DFT results

crystal & space group & system & theory & remark & result & expt. \\
\hline
half-Heusler TmNiSb & - & (110)-oriented surface, 4.4 Å film & DFT (PBEsol) & - & surface energy 1.12 J/m2 & - \\
ZrSe2 & R-3m & 2D form, 2 layers & HSE06+D3 & - & electron affinity 5.09 eV & ZrSe2 (P-3m1): electron affinity = 5.02 eV ((001) face, photoemission threshold minus known band gap) \\
Co4Pt5Cu & P4/mmm & (101)-oriented surface, 10.6 Å film & EAM (force field) & - & surface energy 2.63 J/m2 & - \\
C54 TiSi2 & Fddd & (110) surface, 6.2 Å film & rMS-RPBEl & doubtful: it includes the strain energy of another functional's geometry & surface energy 2.05 J/m2 & - \\
MgTi2Mo & P4/mmm & (110)-oriented surface, 6.8 Å film & r2SCAN meta-GGA & - & calculated band gap 0.00 eV & - \\
HfSn2S2Se4 & C2/m & - & r2SCAN+D3(BJ) & - & volume 25.2 Å³/atom & - \\
Sc3PtGa5 & P-62m & (10-10)-oriented surface, 17.2 Å film & HSEsol & doubtful: it includes the strain energy of another functional's geometry & surface energy 1.78 J/m2 & - \\
Ge2Si7C & Imm2 & - & PET-MAD-S 1.6+D3(BJ) (machine-learned potential) & - & shear modulus (Hill average) 63.54 GPa; Young's modulus (Hill average) 157.0 GPa; Poisson's ratio (Hill average) 0.235; Vickers hardness (empirical estimate) 9.595 GPa & - \\
Zr3Zn2O & P4_132 & (001)-oriented surface, 7.2 Å film & r2SCAN meta-GGA & - & surface energy 1.79 J/m2 & - \\
TaV2Fe3 & P4/mmm & - & DFT (PBEsol) & - & elastic constant C33 427.5 GPa; elastic constant C44 89.99 GPa; Poisson's ratio (Hill average) 0.324; longitudinal speed of sound in a polycrystal 6.171 km/s; transverse speed of sound in a polycrystal 3.151 km/s; elastic Debye temperature 457.8 K & - \\
Ca6Sn2NS & Fm-3m & point defect Sr_Ca, 1 in 18 & r2SCAN meta-GGA & - & substitution energy 0.25 eV & - \\
Sc2Pd3Sn2 & R3m & (11-20)-oriented surface, 4.5 Å film & DFT (PBEsol) & - & work function 3.90 eV & - \\